SnSe3 in P21/m | r²SCAN+rVV10 | heat of formation -0.2 eV per atom
rhombohedral Hf4N2Zn in R-3m, No. 166 | r²SCAN+rVV10 | theoretical density 12.52 g/cc | ΔE vs. competing phases 65 meV atom⁻¹ | cohesive energy 6.67 eV per atom | D(E_F) 0.45 per eV per atom
rhombohedral F3Mo in R-3c, No. 167 | DFT (r2SCAN) | theoretical density 4.47 g/cc | ΔE vs. competing phases -123 meV atom⁻¹ | cohesive energy 4.66 eV per atom [experiment: density 4.64 g/cm³]
orthorhombic BiCa23Ge4O32 in Amm2, No. 38 | hybrid DFT (HSE06) | theoretical density 3.82 g/cc | ΔE vs. competing phases 109 meV atom⁻¹
Co14Al in P42/mnm | DFT (r2SCAN) | G-modulus 62 GPa | elastic modulus 169 GPa
talc (H2Mg3O12Si4) in P-1, No. 2 | r²SCAN+rVV10 | atomic volume 11 Å³/atom [experiment: volume 10.12 Å³/atom (diffraction)]
D019 Fe3Ga(11-20) | DFT (r2SCAN) | E_vac − E_F 4.2 eV
trigonal AlCa18Ga17S27Se18 in P3m1, No. 156 | vdW-DF-cx | total magnetic moment per atom 0.0 μB/atom
RuRh4 in R-3m | DFT (r2SCAN) | heat of formation 0.0 eV per atom
tetragonal Ge2O6Zr in P4_2/mnm, No. 136, ion: H, by: interstitial, directions: 1 | r²SCAN (on a learned potential's structures, which DFT didn't relax again where its forces were small, with any size correction from that potential's own relaxations) | diffusion barrier of interstitial hydrogen along the most favourable path 0.877 eV
Cr3MnGa2 in P4/mmm | DFT (r2SCAN) | total magnetic moment per atom 1.2 μB/atom
D8m Si3W5 | DFT (r2SCAN) (remark: with spin-orbit coupling) | ΔE vs. competing phases 32 meV atom⁻¹